{"formula": "K3NbO8", "sg": "I-42m, #121", "case": "biaxially strained by -2% in the (110) plane", "xc": "DFT (PBEsol)", "remark": "doubtful", "directionally averaged hole effective mass (harmonic mean) [m_e]": 3.428}
{"formula": "SiBr3", "sg": "C2/m, #12", "xc": "DFT-LDA", "mean atomic volume [Å3/atom]": 31, "experimental value": "volume = 33.76 Å³/atom (173 K, diffraction)"}
{"formula": "SnSi3Ge4", "sg": "I-42m, #121", "case": "+3.6% [001]/[110] shear strain", "xc": "DFT (PBE)", "strain energy [meV/atom]": 5.540, "shear stress component [GPa]": 2.066}
{"formula": "TiWSi4", "sg": "Amm2", "case": "-2.4% biaxial strain in the (001) plane", "xc": "DFT (PBE)", "remark": "doubtful", "strain energy [meV/atom]": 13.12}